How well do first-principles methods describe orthorhombic Sr2Ge?

Volume
- calculated, r²SCAN+rVV10: 33.12 Å³/atom
- calculated, DFT (PBE): 34.21 Å³/atom
- calculated, HSE06 hybrid DFT: 33.93 Å³/atom
- calculated, MACE-MPA-0 (machine-learned potential): 33.59 Å³/atom
- calculated, optB86b-vdW: 32.81 Å³/atom
- calculated, r²SCANh: 33.68 Å³/atom
- calculated, DFT (PBEsol): 32.54 Å³/atom
- calculated, r2SCAN meta-GGA: 33.68 Å³/atom
- calculated, MACE-MPA-0+D3(BJ) (machine-learned potential): 32.07 Å³/atom
- experiment: 33.67 Å³/atom (diffraction)